Within r2SCAN+D4, Lu4Hf3S12 (C2/m) is found to have a ρ of 6.06 g/cm^3 and an energy above the convex hull of competing phases of 45 meV per atom.

Within r2SCAN, K2BaLa2Ti4O13 (I4/mmm) is found to have a ρ of 5.15 g/cm^3 and an atomization energy per atom of 6.40 eV atom⁻¹.

Within HSE06, orthorhombic Ga3S2Te (Cmcm) is found to have a net spin moment of 0.00 μ_B/atom.

Within HSE06, orthorhombic Hf2O6Sn (Pbcn) is found to have a net spin moment of 0.00 μ_B/atom.

Within r2SCAN, orthorhombic AlBaLaO4 (Pnma) is found to have an electron band mass of 0.56 m0.

hexagonal Ba3FeN3 (P63/m) was studied in HSE06, where its computed energy gap equals 0.28 eV.

hexagonal Au2C2SiTi4 (P63/mmc) was studied in r2SCAN, where its G equals 82 GPa and its elastic modulus equals 212 GPa.

hexagonal SZn (P6422) was studied in r2SCAN, where its hydrogenic donor binding energy equals 13.0 meV, its donor Bohr radius equals 39.3 angstrom and its static dielectric constant for point-charge screening equals 14.0.

Within r2SCAN+rVV10, trigonal NaS6ScZr2 (P-31m) is found to have a net spin moment of 0.00 μ_B/atom.

KMnS2 (P-1) was studied in r2SCAN, where its ΔHf equals -1.15 eV atom⁻¹.

rhombohedral N6Zr5 (R-3m) was studied in PBEsol, where its atomic volume equals 13.0 Å³/atom.

Within HSE06, hexagonal CaO (P63/mmc) is found to have a computed min. direct gap of 5.56 eV. In experiments on CaO (Fm-3m), the smallest direct gap is 7.08 eV (assigned to Γ though others put the least direct gap at X, at an unstated temperature).

CsTi15N18 (P-31m) was studied in r2SCAN, where its net spin moment equals 0.00 μ_B/atom.

monoclinic O3TlV (Pc) was studied in r2SCAN, where its atomic volume equals 17.5 Å³/atom.

monoclinic BiCuO8W2(010) surface (P2/c) (slab: large) was studied in the study of adsorption in HSE06 (starting from r2SCAN's structures), where its E_ads of CO (HSE06) equals -0.45 eV.

Within r2SCAN+U, alpha-CoV2O6 (C2/m) is found to have a bulk modulus B of 60 GPa.

CaMgSn2S4 (R-3m) was studied in r2SCAN+rVV10, where its ΔHf equals -1.19 eV atom⁻¹.

tetragonal Al5Mn4Pb (P4/nmm) was studied in r2SCAN, where its ΔHf equals -0.22 eV atom⁻¹.

Within HSE06, Ag2HgGeTe2Se2 (C2) is found to have a computed energy gap of 0.58 eV.

hexagonal Al3ReZr2 (P63/mmc) was studied in r2SCAN, where its ρ equals 7.15 g/cm^3, its energy above the convex hull of competing phases equals 10 meV per atom, its atomization energy per atom equals 5.52 eV atom⁻¹ and its electronic density of states at the Fermi level N(EF) equals 0.35 per eV per atom.

monoclinic LaN6ScW2 (C2/c) was studied in HSE06, where its computed energy gap equals 3.14 eV.

Bi2BeS4 (P21/c) was studied in r2SCAN, where its computed min. direct gap equals 1.71 eV.

Within TASK, BeInSiN3 (Cc) is found to have an excess of the minimum direct energy gap over Eg (DFT, TASK functional) of 0.24 eV.

Within G0W0@r2SCAN, monoclinic ordered Sc0.125Al0.875N (Cm) is found to have a one-shot GW band gap of 5.98 eV.

orthorhombic BeNi3Si2 (P212121) was studied in r2SCAN, where its G equals 102 GPa and its elastic modulus equals 263 GPa.

trigonal HgMo2Te4 (P-3m1) was studied in r2SCAN+rVV10, where its G equals 20 GPa and its elastic modulus equals 50 GPa.

Within r2SCAN, orthorhombic ordered Mg0.25Zn0.75O(010) surface (Pmn21) is found to have an IP of 6.16 eV.

Within r2SCAN, Mg5Rh4Hg2 (I4/mmm) is found to have a net spin moment of 0.00 μ_B/atom.

Within r2SCAN, cubic In4Nb(310) surface (Im-3m) is found to have a surface energy σ of 0.95 J/m2.

perovskite LaO3Y(001) surface was studied in r2SCAN+rVV10, where its surface energy σ equals 1.35 J/m2.

Within r2SCAN, hexagonal BPd4 (P63/mmc) is found to have a ρ of 10.51 g/cm^3, an energy above the convex hull of competing phases of 154 meV per atom, an atomization energy per atom of 4.61 eV atom⁻¹ and an electronic density of states at the Fermi level N(EF) of 0.45 per eV per atom.

hexagonal O3PdSr (P63cm) was studied in r2SCAN+rVV10, where its bulk modulus B equals 91 GPa.